Simulation summary

Formula & Symmetry & Case & Functional & Remark & Result & experiment \\
\hline
CoPtW$_{2}$P$_{4}$ & #164 & using the CoNiW$_{2}$P$_{4}$ cell parameters & r2SCAN & - & bulk resistivity at room temperature 31.8 micro-ohm cm & - \\
MnFe$_{2}$Ni & #139 & +1% equibiaxial strain in (001) & PBEsol & doubtful; without LO-TO splitting & highest Γ-point phonon frequency 269 cm⁻¹ & - \\
Zr$_{3}$Au$_{2}$Cd & #123 & - & OFR2 & - & average DOS within approximately ±0.2 eV of the Fermi level 0.964 states/eV per atom & - \\
Sn2PbS2I2 & C2/m & - & HSE06 & - & theoretical energy band gap 1.94 eV & - \\
Al2SiTe & I-42d & - & TM & - & enthalpy of formation -0.04 eV atom⁻¹ & - \\
InAl$_{2}$P$_{3}$ & #44 & under 1 GPa pressure & r2SCAN & - & maximum first-shell bond length around aluminum 2.375 Å; dilatation ΔV/V -1.164 % & - \\
TaWRu6 & P4/mmm & - & PBEsol & - & average DOS within approximately ±0.2 eV of the Fermi level 1.044 states/eV per atom; Hill shear modulus 166.1 GPa; Young's modulus E in the Hill approximation 425.0 GPa; C$_{11}$ 472.3 GPa; C$_{12}$ 248.4 GPa; C$_{13}$ 244.2 GPa & - \\
β-TiBr3 & P63/mcm & at 3 GPa & MS-PBEl & doubtful: the k-mesh, or the interpolation on it, may be too coarse & total magnetic moment per atom 0.04 μB/atom & - \\
WAlO$_{4}$ & #65 & +3.6% equibiaxial strain in (010), other strain components zero & MACE-MPA-0 (machine-learned potential) & doubtful: it relaxed to a cell whose proportions differ from the given one's by over 8% & energy relative to the unstrained structure 38.57 meV/atom; mean biaxial stress (tension positive) 15.15 GPa & - \\
SrAg$_{5}$In & #119 & - & SevenNet-l3i5 (machine-learned potential) & - & C$_{44}$ 12.68 GPa; isotropic Poisson ratio (VRH) 0.379; polycrystalline longitudinal sound velocity 3.163 km/s; speed of sound (shear waves, polycrystal) 1.395 km/s; elastic-constant Debye temperature T$_{D}$ 168.0 K & - \\
Pb$_{6}$SnSe$_{7}$ & #166 & - & r2SCAN & doubtful & harmonic mean of the directional hole effective masses 0.122 m_0 & - \\
GeSi$_{3}$ & #63 & -2.25% equibiaxial strain in (001), other strain components zero & GFN1-xTB (tight binding) & - & energy relative to the unstrained structure 14.75 meV/atom; mean biaxial stress (tension positive) -4.914 GPa & - \\
SrMo$_{2}$Si$_{2}$C & #123 & - & HSE06 & - & cell volume per atom 16.3 Å3/atom & - \\
BiNbO$_{4}$ & #88 & - & HSE06 & - & cell volume per atom 13.4 Å3/atom & BiNbO4 (P-1): volume 13.55 Å³/atom (diffraction) \\
Al$_{3}$P$_{2}$As & #44 & - & PET-MAD-S 1.6+D3(BJ) (machine-learned potential) & without LO-TO splitting & highest Γ-point phonon frequency 439 cm⁻¹ & - \\
GeO$_{2}$ & #46 & - & HSE06 & doubtful: two programs disagree under PBEsol & b-axis lattice constant 8.474 Å & - \\
ZrV$_{2}$C & #194 & - & r2SCAN & - & cell volume per atom 13.8 Å3/atom & - \\
BaCa3MgTe5 & Cm & - & r2SCAN & doubtful & electron effective mass 0.39 m_0 & - \\
Ba$_{2}$PdPtTe$_{2}$ & #7 & - & HSE06 & - & enthalpy of formation -1.40 eV atom⁻¹ & - \\
ZrNbMn2 & P4/mmm & - & PBEsol & - & cell volume per atom 14.7 Å3/atom & - \\
Zr$_{3}$TiBi$_{2}$P$_{2}$ & #156 & - & r2SCAN & - & average DOS within approximately ±0.2 eV of the Fermi level 0.308 states/eV per atom & - \\
cinnabar (HgS) & - & +1.6% equibiaxial strain in (11-20), other strain components zero & rVV10 & - & lowest optical phonon frequency at Γ (imaginary shown as negative) 34.06 cm⁻¹ & - \\
S & #63 & - & TPSSh & - & theoretical minimum direct energy gap 2.017 eV & - \\
Lu$_{4}$N$_{2}$S$_{2}$Se & #12 & - & r2SCAN & - & a-axis length 12.64 Å; b-axis lattice constant 3.744 Å; cell parameter along the c axis 9.740 Å; ρ$_{calc}$ 7.913 g cm⁻³; average nearest-neighbor distance 2.314 Å; conventional-cell β 127.5 ° & - \\
WTiMo2Te8 & Pmm2 & - & PBEsol & - & average DOS within approximately ±0.4 eV of the Fermi level 0.473 states/eV per atom & - \\
Sr$_{2}$Ge$_{4}$Te$_{5}$S & #12 & - & HSE06 & - & ρ$_{calc}$ 5.414 g cm⁻³; average nearest-neighbor distance 2.937 Å; a-axis length 7.471 Å; b-axis lattice constant 13.21 Å; cell parameter along the c axis 7.485 Å; conventional-cell β 109.4 ° & - \\
Al$_{5}$As$_{4}$Sb & #82 & under uniaxial strain of -0.8% in the [001] direction & r2SCAN & - & theoretical energy band gap 1.64 eV & - \\
Hf$_{3}$N & #167 & - & PBEsol & - & C$_{33}$ 265.8 GPa; C$_{44}$ 95.59 GPa; isotropic Poisson ratio (VRH) 0.272; polycrystalline longitudinal sound velocity 4.516 km/s; speed of sound (shear waves, polycrystal) 2.527 km/s; elastic-constant Debye temperature T$_{D}$ 326.2 K & - \\
Ge$_{5}$Si & #44 & - & HSE06 & - & theoretical minimum direct energy gap 1.262 eV & - \\
Ti2CuPd5 & I4/mmm & -2.4% biaxial strain in the (001) plane & CHGNet 0.3.0 (machine-learned potential) & - & cell volume per atom 14.6 Å3/atom & - \\
InGaS$_{3}$ & #36 & - & r2SCAN+D3(BJ) & - & cell volume per atom 22.3 Å3/atom & - \\
SnGe & Pmna & - & HSEsol & without LO-TO splitting & highest Γ-point phonon frequency 279 cm⁻¹ & - \\